{"formula": "tetragonal bismuthyl chloride", "sg": "P4/nmm", "xc": "r2SCAN+D4", "remark": "the highest of several in any direction", "LO(Γ) frequency [1/cm]": 541}
{"formula": "chalcopyrite copper gallium disulfide", "sg": "I4̄2d", "xc": "r2SCAN+D4", "C33 [GPa]": 123, "C44 [GPa]": 54.8, "C66 [GPa]": 55.3}
{"formula": "Ba₃Dy₂P₄S₁₆", "sg": "Pbcn", "xc": "HSE06 hybrid DFT", "length of lattice vector a [Å]": 19.328, "cell length b [Å]": 10.389, "unit-cell edge length c [Å]": 12.727, "experiment": "a = 19.112, b = 10.265, c = 12.602 Å (293 K, diffraction, on the paper's own axes)"}
{"formula": "Sc₂Al", "sg": "P6₃/mmc", "xc": "MS2", "Sc spin moment [μ_B]": 0.14}
{"formula": "Sr2CuO2Cl2", "sg": "I4/mmm", "case": "on the r2SCAN structure", "xc": "r2SCAN with independent particles and G0W0's gap", "ε_inf": 4.48, "experiment": "electronic permittivity = 3.8 (quoted experimental value)"}
{"formula": "B2 HfCo", "sg": "Pm3̄m", "xc": "rev-vdW-DF2", "total magnetic moment per atom [μB per atom]": 0.00}
{"formula": "kesterite-type copper zinc tin sulfide", "xc": "r2SCAN+rVV10", "E_coh [eV/atom]": 3.79}
{"formula": "C15 Laves phase CeIr₂", "xc": "DFT (PBEsol)", "Ce spin moment [μ_B]": 0.00}
{"formula": "spinel Mn ferrite", "xc": "RPBE", "calculated bandgap [eV]": 0.00, "experiment": "MnFe2O4 (Fd-3m): optical gap = 1.5 eV (nanostructure, 6 nm, diffuse reflectance)"}
{"formula": "argyrodite-type Ag₇AsS₆", "xc": "RPBE", "calculated minimum vertical gap between the valence and conduction bands [eV]": 0.63}
{"formula": "Ce3Pd3Bi4", "sg": "I-43d", "xc": "r2SCAN+D3", "length of lattice vector a [Å]": 10.029, "experiment": "a = 10.058 Å (cubic Y3Sb4Au3 type, XRD)"}
{"formula": "PbF2", "sg": "Fm-3m", "xc": "rev-vdW-DF2", "cell volume per atom [Å3/atom]": 17.6, "experiment": "volume = 17.38 Å³/atom (diffraction)"}
{"formula": "lead tetraborate (PbB₄O₇)", "sg": "Pmn2₁", "xc": "r2SCAN+D3", "length of lattice vector a [Å]": 10.821, "cell length b [Å]": 4.447, "unit-cell edge length c [Å]": 4.236, "experiment": "a = 10.86, b = 4.463, c = 4.251 Å (293 K, diffraction, on the paper's own axes)"}
{"formula": "Ba₈Sn₄S₁₅", "sg": "Pca2₁", "xc": "HSE06+D3", "calculated bandgap [eV]": 2.83, "experiment": "band gap = 2.31 eV (orthorhombic)"}
{"formula": "trieuropium tetrasulfide (Eu₃S₄)", "sg": "I4̄3d", "xc": "r2SCANh", "total magnetic moment per atom [μB per atom]": 2.71}
{"formula": "BaCoF4", "sg": "Cmc21", "xc": "r2SCAN0", "cell volume per atom [Å3/atom]": 14.8, "experiment": "volume = 15.11 Å³/atom (296 K, diffraction)"}
{"formula": "lanthanum oxysulphate (La₂O₂(SO₄))", "sg": "C2/c", "xc": "optB86b-vdW", "cell volume per atom [Å3/atom]": 13.7}
{"formula": "zinc-blende CuCl", "sg": "F-43m", "xc": "optB86b-vdW", "isotropic shear modulus [GPa]": 7.44, "polycrystalline Young's modulus E [GPa]": 21.4, "isotropic Poisson's ratio": 0.436, "C11 [GPa]": 61.9, "C12 [GPa]": 52.3, "C13 [GPa]": 52.3, "experiment": "shear modulus = 8.9 GPa, Young's modulus = 24.8 GPa, Poisson's ratio = 0.396 (zincblende, Hill average from single-crystal stiffnesses, ultrasonic pulse), C11 = 45.4 GPa (single crystal, 300 K), C12 = 36.3 GPa (sphalerite)"}
{"formula": "α-dysprosium sesquisulfide", "xc": "DFT (PBEsol)", "length of lattice vector a [Å]": 7.182, "cell length b [Å]": 3.841, "unit-cell edge length c [Å]": 14.965, "experiment": "a = 10.624, b = 3.866, c = 10.444 Å (X-ray diffraction, on the paper's own axes)"}
{"formula": "cadmium thiochromite thiospinel", "case": "structure from r2SCAN relaxation", "xc": "G0W0 from r2SCAN", "calculated bandgap [eV]": 1.92, "experiment": "optical gap = 1.57 eV (spinel, absorption edge)"}
{"formula": "skutterudite cobalt triarsenide", "xc": "PBE+U", "C33 [GPa]": 238, "C44 [GPa]": 76.3, "C66 [GPa]": 76.3}
{"formula": "rhombohedral chromium(III) bromide", "xc": "DFT-LDA", "length of lattice vector a [Å]": 6.181, "unit-cell edge length c [Å]": 17.649, "experiment": "a = 6.302 Å (rhombohedral BiI3-type)"}
{"formula": "delta′-LiAl₃", "xc": "revPBE+D3", "bulk modulus K [GPa]": 76}
{"formula": "half-Heusler MnIrSn", "xc": "optB88-vdW", "cell volume per atom [Å3/atom]": 19.3, "experiment": "volume = 19.69 Å³/atom (diffraction)"}
{"formula": "AgAsSe2", "sg": "R-3m", "case": "on the r2SCAN structure", "xc": "B3LYP", "calculated minimum vertical gap between the valence and conduction bands [eV]": 1.55, "experiment": "AgAsSe2 (rocksalt (B1), Fm-3m): band gap = 0.9 eV"}
{"formula": "L21 Co₂TiAl", "xc": "DFT-LDA", "ΔEf [eV/atom]": -0.68, "experiment": "formation enthalpy = -220 kJ/mol (powder, 298 K, high-temperature direct synthesis calorimetry)"}
{"formula": "yttrium nickel borocarbide (YNi₂B₂C)", "sg": "I4/mmm", "xc": "PBE+D3", "cell volume per atom [Å3/atom]": 10.6}
{"formula": "Ga₄SnS₇", "sg": "Pc", "xc": "revPBE+D3", "remark": "D3 may have made this false", "length of lattice vector a [Å]": 7.251, "cell length b [Å]": 6.287, "unit-cell edge length c [Å]": 12.327, "unit cell parameter beta [deg]": 106.13, "experiment": "a = 7.269, b = 6.361, c = 12.408 Å (293 K, X-ray diffraction, on the paper's own axes)"}
{"formula": "hcp gadolinium metal", "xc": "HSEsol", "bulk modulus K [GPa]": 40, "experiment": "bulk modulus = 37.9 GPa (α, close-packed hexagonal, 300 K)"}
{"formula": "Mg₃Al₂Si₃O₁₂ garnet", "xc": "HSE06 hybrid DFT", "remark": "the highest polar mode's", "ωTO(Γ) [1/cm]": 982}
{"formula": "defect chalcopyrite ZnGa2Se4", "sg": "I-4", "xc": "r2SCAN meta-GGA", "ΔEf [eV/atom]": -0.77}
{"formula": "zinc-blende gallium(III) antimonide", "sg": "F4̄3m", "xc": "PBE+D3", "length of lattice vector a [Å]": 6.129, "experiment": "a = 6.1 Å (cubic)"}